DFT results

Q: What does MACE-MPA-0 (machine-learned potential) give for AlInAsSb (space group Pmm2)?
A: The volume is 29.4 Å3/atom.

Q: What does PET-OMat-S (machine-learned potential) give for MnFePdNi5 (space group P4/mmm) (-0.75% biaxial strain in the (001) plane)?
A: The volume is 11.7 Å3/atom.

Q: What does PET-OMat-S (machine-learned potential) give for Sc2SbFeO6 (space group Cm)?
A: The volume is 16.6 Å3/atom.

Task: estimate the PBE result for Al2Ga3P5 (space group I-4m2).
Answer: volume 20.9 Å3/atom

Q: What does PBE+D3(BJ) give for AlB3N4 (space group Imm2)?
A: The volume is 10.0 Å3/atom.

Task: estimate the LDA result for half-Heusler MgNiBi (space group F-43m) (at 3 GPa).
Answer: volume 18.6 Å3/atom

Task: estimate the PBEsol result for Hf4Ti3N7 (space group R-3m) (+3% uniaxial strain along [0001]).
Answer: volume 10.7 Å3/atom

Q: What does r²SCAN+D3(BJ) give for Sn2S3Se (space group Cm) (at 6 GPa)?
A: The volume is 21.0 Å3/atom.

Q: What does PBEsol give for La2CoVS6 (space group P4/mmm)?
A: The volume is 18.4 Å3/atom.

Q: What does r2SCAN give for SrTiO3 (space group P4mm)?
A: The volume is 12.0 Å3/atom.
In experiments on SrTiO3 (Pm-3m), the volume is 11.91 Å³/atom (diffraction).

Task: estimate the MACE-MPA-0 (machine-learned potential) result for YInGa2O6 (space group R3).
Answer: volume 12.0 Å3/atom

Task: estimate the revTPSS result for delta′-Ti2N (-2.4% biaxial strain in the (001) plane).
Answer: volume 12.1 Å3/atom
In experiments on unstrained Ti2N (I41/amd), the volume is 12.58 Å³/atom (diffraction).

Task: estimate the PET-OMAD-S (machine-learned potential) result for BaPdZnAs2 (space group C2/m) (+1.6% biaxial strain in the (001) plane).
Answer: volume 22.0 Å3/atom

Task: estimate the PBE result for K2La2Zr3O10 (space group I4/mmm).
Answer: volume 15.5 Å3/atom

Q: What does PBE+U give for Sr3ZnV2O9 (space group P-3m1)?
A: The volume is 12.2 Å3/atom.

Q: What does rev-vdW-DF2 give for Ge4SSe3 (space group Pm) (-1.6% biaxial strain in the (001) plane)?
A: The volume is 22.2 Å3/atom.